First-principles data

Calculations on ZnSrSi (P6₃/mmc, no. 194) with HSE yield a calculated band gap of 0.0 eV. With HSE03, we obtain for the (112̄0) facet of AlGaAsSb (R3m, no. 160) (10.4 Å slab) a calculated band gap of 1.0 eV. Calculations on In4GaP4As (Imm2) with GGA-PBEsol yield a calculated band gap of 0.4 eV. Calculations on a (101)-cut slab of PdRu₂Hf₃ (roughly 12 Å in thickness, corresponding to a {310} face of the cubic parent) with GGA-PBEsol yield a calculated band gap of 0.0 eV. With r²SCAN, we obtain for the (100) facet of ordered InP₀.₆As₀.₄ (C2, no. 5) (18.8 Å slab) a calculated band gap of 1.0 eV. In the lab, InP0.6As0.4 (alloy, F-43m) shows a band gap of 0.93 eV (film, 4 K, photoluminescence). With HSE, we obtain for ordered Cs₀.₂₅Rb₀.₇₅F₂ (Immm, no. 71) a calculated band gap of 0.0 eV. Calculations on a (0001)-cut slab of Al₂Cu₂Ni (ca. 10 Å thick, in the ordered crystal's own setting) with HSE12s yield a calculated band gap of 0.0 eV. With HSE, we obtain for the (112̄0) facet of Al₂LaBaGe₂ (P3̄m1, no. 164) (6.4 Å slab) a calculated band gap of 0.0 eV. With PBEsol+DMFT, we obtain for the (110) facet of Fe₈Mn (I4/mmm, no. 139) (5.9 Å slab) a calculated band gap of 0.0 eV. With GGA-PBEsol, we obtain for the (001) facet of HfTlS₂Cl (P2₁/m, no. 11) (8.4 Å slab) a calculated band gap of 1.4 eV. With GGA-PBEsol, we obtain for Zn₄Zr₅Sc (P4/mmm, no. 123) a calculated band gap of 0.0 eV. With HSE, we obtain for zircon-type YbAsO₄ (remark: 4f levels left out) a calculated band gap of 6.0 eV. With AM05, we obtain for the (100) facet of FeLaGe₃ (I4mm, no. 107) (8.6 Å slab) a calculated band gap of 0.0 eV. Calculations on the (101) surface of ZrTaC2 (P4/nmm) (9.1 Å film) with HISS yield a calculated band gap of 0.0 eV. With LDA, we obtain for the (111) facet of L12 Ir₃Ti (4.4 Å slab) a calculated band gap of 0.0 eV. Calculations on La2NiO4 (Cmce) with r²SCAN yield a calculated band gap of 0.0 eV. Experiment gives it a band gap of 4.0 eV (charge-transfer gap from optical and X-ray absorption spectra).